First-principles data

Crystal, Symmetry, System, lab value, Theory, Remark, Result
tetragonal IrMn, #123, -1.5% uniaxial strain along [110], -, LAK, doubtful, largest atomic spin magnetic moment 3.225 Bohr magnetons
TiPt6Si6, P6/mmm, at 10 GPa, -, DFT-PBE, -, largest atomic spin magnetic moment 0.002 Bohr magnetons; spin polarization near the Fermi level 5.07 %
orthorhombic ScGdCuO4, #63, -, -, hybrid DFT (HSE06), -, largest atomic spin magnetic moment 6.867 Bohr magnetons
cubic Gd2RuMnO6, #225, on the lattice of La2RuMnO6, -, PBE+U, -, largest atomic spin magnetic moment 6.854 Bohr magnetons
MgMnTi2O6, R3, -, -, DFT-PBE, -, largest atomic spin magnetic moment 4.320 Bohr magnetons
MgMnSe2, P-4m2, at 1 GPa, -, DFT (r2SCAN), -, largest atomic spin magnetic moment 4.252 Bohr magnetons
rhombohedral NaNiAsO4, #148, -, -, PBE+U, -, largest atomic spin magnetic moment 1.790 Bohr magnetons
hexagonal MgHgV3O8, #186, -, -, DFT (r2SCAN), -, largest atomic spin magnetic moment 1.020 Bohr magnetons
CaMn2SnO6, Amm2, -, -, DFT (r2SCAN), -, largest atomic spin magnetic moment 3.520 Bohr magnetons
VS2, -, "ultrathin sheet, on the lattice of MoS2", -, HSEsol, -, largest atomic spin magnetic moment 1.121 Bohr magnetons
rhombohedral TiBiFe2O6, #146, -0.8% uniaxial strain along [0001], -, PBE+U, -, largest atomic spin magnetic moment 4.043 Bohr magnetons
tetragonal Ba2Zr2Ni3O8, #139, -, -, DFT (LDA), doubtful, largest atomic spin magnetic moment 0.036 Bohr magnetons
monoclinic GdHfF7, #4, -, -, PBE+U, -, largest atomic spin magnetic moment 6.830 Bohr magnetons
hexagonal TaNb6Co6C8, #175, -, -, DFT-PBE, -, largest atomic spin magnetic moment 0.000 Bohr magnetons
VAl3O6, R3, +2% biaxial strain in the (0001) plane, -, DFT-PBE, -, largest atomic spin magnetic moment 1.835 Bohr magnetons; mean in-plane stress (negative in compression) 9.199 GPa
Ni2ZrO4, C2/c, -, -, DFT (r2SCAN), -, largest atomic spin magnetic moment 1.670 Bohr magnetons
rhombohedral Cr5Ga2B3, #166, -, -, DFT-PBE, -, largest atomic spin magnetic moment 0.320 Bohr magnetons
monoclinic KFeTe2, #15, -1.5% biaxial strain in the (010) plane, -, PBE+U, -, largest atomic spin magnetic moment 3.487 Bohr magnetons
cubic ScNiSb, #216, on the lattice of HoNiSb, -, DFT-PBE, -, largest atomic spin magnetic moment 0.000 Bohr magnetons
CdCo7O8, Cm, -, -, PBE+U, -, largest atomic spin magnetic moment 2.650 Bohr magnetons
CoZnCr4O8, F-43m, -, -, DFT (r2SCAN), -, largest atomic spin magnetic moment 2.912 Bohr magnetons
orthorhombic RbPtVF6, #74, -, -, DFT (r2SCAN), -, largest atomic spin magnetic moment 1.810 Bohr magnetons
PbFe2ZrO6, R3, -, -, DFT-PBEsol, -, largest atomic spin magnetic moment 3.658 Bohr magnetons
monoclinic Co3VPO8, #12, -, -, DFT (r2SCAN), -, largest atomic spin magnetic moment 2.700 Bohr magnetons
Rb3CoF6, I4/mmm, -, -, DFT-PBE, -, largest atomic spin magnetic moment 3.197 Bohr magnetons
orthorhombic Cu2MnSnSe4, #42, -, -, hybrid DFT (HSE06), -, largest atomic spin magnetic moment 4.438 Bohr magnetons
monoclinic H4MnO2BrCl, #8, +0.5% uniaxial strain along [010], -, DFT (r2SCAN), -, largest atomic spin magnetic moment 4.561 Bohr magnetons
trigonal Nd2O3, #164, -, "ordered moment 1.87 μB (trigonal A-type, ceramic, for Nd, 0.28 K, neutron powder diffraction)", DFT-PBEsol, -, largest atomic spin magnetic moment 2.825 Bohr magnetons
monoclinic Li4VO4F, #9, -, -, DFT (r2SCAN), -, largest atomic spin magnetic moment 0.000 Bohr magnetons
rhombohedral AuFeMn2O6, #146, -, -, DFT (r2SCAN), -, largest atomic spin magnetic moment 3.683 Bohr magnetons
ε-LiV2O5, -, -, -, PBE+D3(BJ), -, largest atomic spin magnetic moment 0.353 Bohr magnetons
triclinic Ca2CoTe3O9, #2, -, -, DFT (r2SCAN), -, largest atomic spin magnetic moment 2.670 Bohr magnetons